Tl-2212 (Tl2Ba2CaCu2O8) by vdW-DF2 => m_spin(Cu) 0.00 μ_B
B1 ScN by HSE => computed band-gap energy 0.90 eV; vs experimental value: band gap 0.9 eV
tetragonal URu2Si2 in I4/mmm by rVV10 (remark: without LO-TO splitting) => top zone-centre optical mode 425 1/cm; vs experimental value: highest zone-centre phonon 434 cm⁻¹ (body-centred tetragonal, single crystal, 300 K, Raman scattering)
Na7Co2O6 in C2/c by LAK (remark: in its own antiferromagnetic order) => magnetic moment 0.00 μB per atom
zinc-blende ZnS by r2SCANh => V/N 19.6 Å³/atom; vs experimental value: volume 19.78 Å³/atom (diffraction)
hcp Gd in P63/mmc by RPBE => single-crystal elastic constant C33 66.0 GPa, single-crystal elastic constant C44 21.1 GPa, single-crystal elastic constant C66 21.6 GPa; vs experimental value: C33 71.9 GPa (hcp, single crystal, 298 K), C44 20.8 GPa (single crystal)
orthorhombic LuNi in Pnma by r2SCAN+rVV10 => formation enthalpy -0.45 eV/atom; vs experimental value: formation enthalpy -95 kJ/mol (give or take 0.023, by high-temperature direct synthesis calorimetry)
orthorhombic CrOCl in Pmmn by HSE => formation enthalpy -1.94 eV/atom; vs experimental value: formation enthalpy -566.47 kJ/mol (298 K)